{"compound": "praseodymium(III) oxide (Pr2O3)", "space_group": "P-3m1", "method": "PBEsol", "cell volume per atom [Å³ per atom]": 14.5, "experimental value": "Pr2O3 (P321): volume = 15.40 Å³/atom (diffraction)"}
{"compound": "Pt10AuAlP2", "space_group": "Pmmm", "system": "+1.5% biaxial strain in the (001) plane", "method": "PBE", "cell volume per atom [Å³ per atom]": 15.8}
{"compound": "Al3Nb3N8", "space_group": "P-6", "method": "SevenNet-l3i5 (machine-learned potential)", "cell volume per atom [Å³ per atom]": 14.4}
{"compound": "MnFePt2", "space_group": "I-4m2", "system": "uniaxial [001] strain of -1%", "method": "PBE", "cell volume per atom [Å³ per atom]": 14.2}
{"compound": "CuAlCr4S8", "space_group": "F-43m", "system": "ε_biax = -1.5% in the (001) plane", "method": "PBE", "cell volume per atom [Å³ per atom]": 17.4}
{"compound": "Sn2HfRuO6", "space_group": "Fm-3m", "method": "SCAN", "remark": "doubtful: the run may have ended in a false, metastable or unconverged electronic or spin state", "cell volume per atom [Å³ per atom]": 12.8}
{"compound": "Mn2CuSSe2", "space_group": "P3m1", "method": "PBEsol", "cell volume per atom [Å³ per atom]": 16.5}
{"compound": "ScInAl2O6", "space_group": "R3", "method": "PBE", "cell volume per atom [Å³ per atom]": 10.3}
{"compound": "RuIr", "space_group": "P-6m2", "system": "ε_biax = -2% in the (0001) plane", "method": "rev-vdW-DF2", "cell volume per atom [Å³ per atom]": 13.5}
{"compound": "Al2NP", "space_group": "P-6m2", "method": "rev-vdW-DF2", "cell volume per atom [Å³ per atom]": 20.3}
{"compound": "cubic perovskite rubidium magnesium fluoride", "method": "PBE+D3(BJ)", "cell volume per atom [Å³ per atom]": 13.8}
{"compound": "Ca6As2Cl3Br3", "space_group": "P4mm", "method": "PET-OMAD-S (machine-learned potential)", "cell volume per atom [Å³ per atom]": 27.5}
{"compound": "MgCdSSe", "space_group": "P3m1", "method": "r2SCAN", "cell volume per atom [Å³ per atom]": 25.7}
{"compound": "CdSe", "space_group": "Fm-3m", "method": "optB88-vdW", "cell volume per atom [Å³ per atom]": 24.0, "experimental value": "CdSe (P63mc): volume = 28.05 Å³/atom (diffraction)"}
{"compound": "Pb5C4Ge", "space_group": "R3m", "method": "rVV10", "cell volume per atom [Å³ per atom]": 22.2}
{"compound": "titanium nitride (TiN)", "method": "revPBE", "cell volume per atom [Å³ per atom]": 9.7, "experimental value": "volume = 9.51 Å³/atom (diffraction)"}
{"compound": "hcp Co", "space_group": "P63/mmc", "system": "-0.8% biaxial strain in the (0001) plane", "method": "PET-OMat-S (machine-learned potential)", "cell volume per atom [Å³ per atom]": 10.7, "experimental value": "unstrained Co (P63/mmc): volume = 11.07 Å³/atom (diffraction)"}
{"compound": "moschelite (HgI)", "space_group": "I4/mmm", "method": "PET-OMAD-S+D3(BJ) (machine-learned potential)", "cell volume per atom [Å³ per atom]": 31.3, "experimental value": "volume = 35.39 Å³/atom (diffraction)"}
{"compound": "Zr2Nb2MoC5", "space_group": "R-3m", "method": "PBE", "cell volume per atom [Å³ per atom]": 11.7}
{"compound": "TiNbN2", "space_group": "P4/mmm", "system": "ε_biax = -2.4% in the (001) plane", "method": "PET-OMAD-S (machine-learned potential)", "cell volume per atom [Å³ per atom]": 9.6}
{"compound": "LuNbSe6", "space_group": "Pm", "system": "at a pressure of 2 GPa", "method": "PBE+D3(BJ)", "cell volume per atom [Å³ per atom]": 21.4}
{"compound": "NaCl-type lutetium bismuthide", "system": "uniaxial [111] strain of +1.6%", "method": "PBEsol+D3(BJ)", "cell volume per atom [Å³ per atom]": 27.7}
{"compound": "GaAl2As2P", "space_group": "P3m1", "method": "PBEsol", "cell volume per atom [Å³ per atom]": 22.0}
{"compound": "AuCuPb4Sn4", "space_group": "C2", "method": "MACE-MPA-0 (machine-learned potential)", "cell volume per atom [Å³ per atom]": 27.3}
{"compound": "cadmium telluride (CdTe)", "space_group": "I-4m2", "method": "PBEsol", "remark": "doubtful", "cell volume per atom [Å³ per atom]": 26.6, "experimental value": "CdTe (F-43m): volume = 34.01 Å³/atom (diffraction)"}
{"compound": "AuCuSn2", "space_group": "P-3m1", "method": "SevenNet-0 (machine-learned potential)", "cell volume per atom [Å³ per atom]": 21.5}
{"compound": "TaNbC2", "space_group": "P-6m2", "method": "PBEsol", "cell volume per atom [Å³ per atom]": 12.9}
{"compound": "BaSnNb2O6", "space_group": "P4/mmm", "system": "ε_biax = -2% in the (001) plane", "method": "SevenNet-0 (machine-learned potential)", "cell volume per atom [Å³ per atom]": 13.7}
{"compound": "rock-salt erbium antimonide", "space_group": "Fm-3m", "system": "ε_biax = -1% in the (111) plane", "method": "PBE", "cell volume per atom [Å³ per atom]": 30.2, "experimental value": "unstrained ErSb (Fm-3m): volume = 28.46 Å³/atom (diffraction)"}
{"compound": "Ge3SiO8", "space_group": "P2/m", "system": "ε_biax = +1.6% in the (010) plane", "method": "PBEsol", "cell volume per atom [Å³ per atom]": 9.3}
{"compound": "Sn2Si3Ge4C", "space_group": "P3m1", "system": "at a pressure of 8 GPa", "method": "GFN1-xTB (tight binding)", "cell volume per atom [Å³ per atom]": 20.4}
{"compound": "Sn2Ge3S2Te3", "space_group": "Cm", "system": "uniaxial [010] strain of -2.4%", "method": "PBEsol", "cell volume per atom [Å³ per atom]": 24.9}